Simulation summary

When PrIr2Zn4 in P42/mnm is calculated with DFT-r2SCAN (remark: 4f levels left out), the computed band gap Eg is 0.0 eV.

When Ta4SrO11 in P6_322 is calculated with DFT-HSE06, the mean atomic volume is 13 Å³/atom. Experiment gives it a volume of 13.05 Å³/atom (295 K, diffraction).

We ran DFT-r2SCAN on Ag5SiO4 in Pnnm and found that its mass density is 7.40 g/cm³, its energy relative to competing phases is 8 meV/atom and its cohesive energy (E_coh) is 4.04 eV per atom.

When tetradymite Bi2Te2S is calculated with r2SCAN+D4, the bulk modulus K is 27 GPa.

We ran r2SCAN+rVV10 on BiNd5Te4 in Immm and found that its formation energy is -1.6 eV per atom.

When Hf4GeSb7 in Pm is calculated with DFT-r2SCAN, the fluorine adsorption energy calculated with the r²SCAN functional is -2.283 eV.

When V6IrAl in Pm-3 is calculated with DFT-r2SCAN, the magnetization M is 0.0 μB per atom.

We ran DFT-HSE06 on BiIn12Sb3O28 in C2/m and found that its computed band-gap energy (incl. SOC) is 2.07 eV, its mass density is 7.41 g/cm³ and its energy relative to competing phases is 87 meV/atom.

When SrLi3P2 in C2/m is calculated with G₀W₀@r2SCAN (with r2SCAN's spin-orbit coupling added), the computed Eg^dir (G0W0+SOC) is 1.73 eV and the computed difference between the direct and fundamental band gaps (G0W0+SOC) is 0.49 eV.

We ran DFT-r2SCAN on Ag_i in Ga2BaGe2O8 in C2/c and found that its binding energy (BE) of one additional Ag atom is -2.74 eV, its partial atomic volume of a single added Ag atom is 6.7 Å^3 and its change in total magnetization of the cell upon insertion of one Ag atom is 0.00 μB.

When the (010) surface of alpha-BaZn2As2 in Pnma is calculated with DFT-r2SCAN, the surface formation energy is 0.7 J m-2.

We ran r2SCAN+rVV10 on digallium pentatelluride (Ga2Te5) in I4/m and found that its mass density is 5.87 g/cm³, its energy relative to competing phases is -15 meV/atom and its cohesive energy (E_coh) is 2.94 eV per atom. In experiments on Ga2Te5 (I4/m), the density is 5.85 g/cm³ (tetragonal, single crystal, directly measured density).